Calculated properties

With DFT (PBEsol), we obtain for Zr3Pd2InN (Fd-3m) a calculated band gap Eg of 0.00 eV.

Calculations on RbLiHfS3 (Cmcm) with DD-r2SCANH with spin-orbit coupling yield a calculated band gap Eg of 3.03 eV.

Calculations on Y2Be2SiO7 (C2/c) with hybrid DFT (HSE06) yield a calculated band gap Eg of 5.76 eV.

With hybrid DFT (HSE06), we obtain for Sr5Bi2Te2 (R-3m) a calculated band gap Eg of 1.98 eV.

With hybrid DFT (HSE06), we obtain for Li3Y4AgSe2S6 (R-3m) a calculated band gap Eg of 2.55 eV.

With hybrid DFT (HSE06), we obtain for Li3Y7Ge2S8 (P1) a calculated band gap Eg of 0.68 eV.

Calculations on willemite (Zn2SiO4) with G0W0 with spin-orbit coupling yield a calculated band gap Eg of 5.99 eV. As measured, it has a band gap of 5.4 eV (willemite).

With r2SCANh, we obtain for Ga15ReN16 (I-43m) a calculated band gap Eg of 0.23 eV.

Calculations on Bi2Ti2O7 (Cc) with hybrid DFT (HSE06) yield a calculated band gap Eg of 3.77 eV. In experiments on Bi2Ti2O7 (Fd-3m), the band gap is 3.0 eV.

Calculations on KNbO3 (Amm2) with DFT (r2SCAN) yield a calculated band gap Eg of 2.50 eV.

With hybrid DFT (HSE06), we obtain for MgNb2O6 (P-31m) a calculated band gap Eg of 4.77 eV. Experiment gives MgNb2O6 (Pbcn) an optical gap of 4.2 eV (single crystal, 15 K, optical absorption edge).

With hybrid DFT (HSE06), we obtain for CrGeTeO8 (C2221) a calculated band gap Eg of 3.42 eV.

Calculations on LiAg3Ta4O12 (R3c) with DD-r2SCANH with spin-orbit coupling yield a calculated band gap Eg of 4.12 eV.

Calculations on Ag2Se (P21/c) with DFT (r2SCAN) yield a calculated band gap Eg of 0.29 eV. In the lab, Ag2Se (P212121) shows a band gap of 0.2 eV (polycrystal).

With hybrid DFT (HSE06), we obtain for Zn2PtO4 (Cm) a calculated band gap Eg of 2.91 eV.

Calculations on Al2GeS2 (P-3m1) with hybrid DFT (HSE06) yield a calculated band gap Eg of 0.10 eV.